DFT results

Experiment gives LaGe (Cmcm) a volume of 26.46 Å³/atom (diffraction).
Task: estimate the DFT-r2SCAN result for LaGe [Pnma].
Answer: volume 27.0 Å³/atom

Task: estimate the DFT-PBEsol result for La2AgSi (lanthanum silver silicide) [No. 225].
Answer: lowest optical phonon at the zone centre (negative if imaginary) 73.19 cm⁻¹

Task: estimate the DFT-r2SCAN result for InAl3SbAs3 [No. 156] (in the GaAl3SbAs3 lattice).
Answer: mean distance to the nearest neighbour 2.469 Å and mean distance from the In site to its 4 nearest neighbours 2.566 Å

Task: estimate the DFT-r2SCAN result for SrZrNi2 intermetallic [No. 123] (remark: without LO-TO splitting).
Answer: highest zone-center phonon 202 cm-1

Q: What does DFT-PBEsol give for AgAl5 intermetallic [No. 123]?
A: The density of states within about 0.2 eV of the Fermi level is 0.375 states/eV per atom, the Drude plasma energy (mean over directions) is 9.685 eV, the Drude plasma energy (in the basal plane) is 10.57 eV, the Drude plasma energy (along c) is 7.599 eV, the resistivity times mean free path, ρλ (mean over directions) is 6.798 10⁻¹⁶ Ω m² and the resistivity times mean free path, ρλ (in the basal plane) is 5.811 10⁻¹⁶ Ω m².

Experiment gives unstrained Sn (Fd-3m) a volume of 34.19 Å³/atom (diffraction).
Task: estimate the TM result for α-tin [No. 227] (ε_biax = -1.2% in the (001) plane).
Answer: volume 34.0 Å³/atom

Q: What does DFT-PBEsol give for ordered InP0.5As0.5 [No. 115]?
A: The lattice constant a is 4.233 Å, the lattice constant c is 11.95 Å, the density is 5.205 g/cm³ and the mean distance to the nearest neighbour is 2.583 Å.

Q: What does DFT-PBEsol give for CdZn3Hg2S5Se [No. 8]?
A: The volume is 22.5 Å³/atom.